DFT results

tetragonal NaMnSb (P4/nmm, #129) was studied in HSE, where its calculated minimum direct energy gap equals 1.72 eV. orthorhombic KNaRhH$_5$ (Pmmm, #47) was studied in r²SCAN, where its calculated minimum direct energy gap equals 1.05 eV. Within HSE, rhombohedral YBrF$_2$ (R-3m, #166) is found to have a calculated minimum direct energy gap of 6.19 eV. Within r²SCAN+rVV10, tetragonal CaLa$_2$Se$_4$ (I-42d, #122) is found to have a calculated minimum direct energy gap of 2.19 eV. Within HSE, monoclinic Ag$_3$AsI$_6$ (C2/m, #12) is found to have a calculated minimum direct energy gap of 1.94 eV. rhombohedral InGaO$_3$ (R3c, #161) was studied in HSE, where its calculated minimum direct energy gap equals 3.54 eV and its density ρ equals 7.04 g/cm3. Measurements on InGaO3 (β-Ga2O3 type, C2/m) find a band gap of 3.3 eV (approximate). Within HSE, K2TaO3(OH) (Cm) is found to have a calculated minimum direct energy gap of 4.53 eV and a bandgap calculated with spin–orbit coupling (SOC) of 3.82 eV. Within r²SCAN, orthorhombic Ca$_3$In$_2$P$_4$ (Pnnm, #58) is found to have a calculated minimum direct energy gap of 1.15 eV. AgBC4N4 (P-43m) was studied in HSE, where its calculated minimum direct energy gap equals 6.09 eV. tetragonal KMgBi (P4/nmm, #129) was studied in HSE, where its calculated minimum direct energy gap equals 0.98 eV, its density ρ equals 4.47 g/cm3 and its energy above the lowest-energy combination of other phases equals -144 meV/atom. When it is measured, the band gap is 0.02 eV (single crystal, 5.2 K, scanning tunnelling spectroscopy). Within HSE, rhombohedral LaIn$_3$O$_6$ (R3, #146) is found to have a calculated minimum direct energy gap of 3.47 eV, a density ρ of 7.05 g/cm3 and an energy above the lowest-energy combination of other phases of 58 meV/atom. Within HSE, RbInW2O8 (P-3m1) is found to have a calculated minimum direct energy gap of 6.43 eV, a density ρ of 4.94 g/cm3 and an energy above the lowest-energy combination of other phases of -26 meV/atom. tetragonal NaLi$_2$SF (P4/mmm, #123) was studied in HSE06+D3, where its calculated minimum direct energy gap equals 5.10 eV, its density ρ equals 2.33 g/cm3 and its energy above the lowest-energy combination of other phases equals 141 meV/atom. Within HSE, cubic K$_3$TaSe$_4$ (I-43m, #217) is found to have a calculated minimum direct energy gap of 2.82 eV. Within HSE, trigonal CaGe$_2$As$_2$S$_2$ (P-3m1, #164) is found to have a calculated minimum direct energy gap of 1.32 eV. Within HSE, rhombohedral Li$_4$CdSb$_2$ (R3m, #160) is found to have a calculated minimum direct energy gap of 1.04 eV.